WTe2 [Pmn21], sheet, 2-layer stack by rev-vdW-DF2 => electron work function 4.65 eV [lab value: WTe2 (Pmn21): work function 4.9 eV ((001) face, laser ARPES)]
Ta2Si [I4/mcm], (101) slab, 9.7 Å thick layer by GGA-PBE => electron work function 4.11 eV